orthorhombic VMnCoNi intermetallic [Pmmm, no. 47] was studied in DFT-PBEsol (remark: doubtful), where its cell volume per atom equals 10.8 A^3/atom.
Within DFT-PBEsol, monoclinic TaNb₃As₂N₂ [Cm, no. 8] (at 3 GPa) is found to have a cell volume per atom of 13.6 A^3/atom.
monoclinic AsFBr₂ [Cm, no. 8] was studied in r2SCAN+D3(BJ), where its cell volume per atom equals 28.6 A^3/atom.
CaLiGa3 [I-4m2] was studied in DFT (LDA), where its cell volume per atom equals 18.3 A^3/atom.
Measurements on NbS (P-6m2) find a volume of 15.55 Å³/atom (diffraction). Within DFT (LDA), hexagonal NbS (niobium sulfide) [P6̄m2, no. 187] is found to have a cell volume per atom of 14.8 A^3/atom.
Within DFT (r2SCAN), tetragonal Ti₄CoRh intermetallic [P4/mmm, no. 123] is found to have a cell volume per atom of 14.7 A^3/atom.
In the lab, HgSe (F-43m) shows a volume of 28.07 Å³/atom (diffraction). Within DFT (LDA), rocksalt HgSe (started as rocksalt) is found to have a cell volume per atom of 22.3 A^3/atom.
monoclinic Zn₃Hg₅Se₄Te₄ [Cm, no. 8] was studied in PET-OMat-S (machine-learned potential), where its cell volume per atom equals 31.0 A^3/atom.
Within DFT (r2SCAN), Ba4SnCl10 [I4/m] is found to have a cell volume per atom of 31.7 A^3/atom.
tetragonal HgSn₂Se₃ (mercury tin selenide) [I4/mmm, no. 139] was studied in DFT-PBEsol, where its cell volume per atom equals 25.1 A^3/atom.
Within hybrid DFT (HSE06), trigonal Mg₃Cd₃Se₄Te₂ [P3m1, no. 156] is found to have a cell volume per atom of 29.8 A^3/atom.
Within r2SCAN-L, cubic BaMoSe₃ (barium molybdenum selenide) [Pm3̄m, no. 221] is found to have a cell volume per atom of 25.8 A^3/atom.
tetragonal GdPdBi intermetallic [P4₂/mmc, no. 131] was studied in DFT-PBEsol, where its cell volume per atom equals 25.7 A^3/atom.
Within DFT (r2SCAN), tetragonal Pb₃Fe₂O₄Cl₂ [I4/mmm, no. 139] is found to have a cell volume per atom of 16.8 A^3/atom.
orthorhombic La₂LuNiAl₃Ge₂ [Amm2, no. 38] (+3% uniaxial strain along [010]) was studied in MACE-MPA-0 (machine-learned potential), where its cell volume per atom equals 21.2 A^3/atom.
In the lab, LuNi2Sn (Fm-3m) shows a volume of 15.97 Å³/atom (diffraction). Heusler LuNi2Sn [Fm-3m] was studied in N12, where its cell volume per atom equals 15.9 A^3/atom.